Calculated properties

Cs2NaC2O6 [No. 166] by r2SCAN -> incompressibility 26 GPa
α-GeTe [R3m] by vdW-DF-cx, Reuss's bound, as under hydrostatic pressure -> incompressibility 40 GPa [observed: bulk modulus 36.7 GPa (resonant ultrasound spectroscopy at room temperature)]
CuNi2 [No. 164] by r2SCAN -> incompressibility 197 GPa
Ni5SbP [No. 123] by r2SCAN -> incompressibility 193 GPa
C15 Cu2Mg by revTPSS -> incompressibility 106 GPa [observed: bulk modulus 88 GPa (single crystal, 300 K, adiabatic, from single-crystal elastic constants)]
AuLaSb2 [No. 129] by PBEsol, Reuss's bound at 300 K, on the crystal relaxed again in that -> incompressibility 70 GPa
hexagonal close-packed Y by BEEF-vdW -> incompressibility 43 GPa [observed: bulk modulus 41 GPa (hcp)]
Co3TeO8 [No. 12] by r2SCAN+U+rVV10 -> incompressibility 84 GPa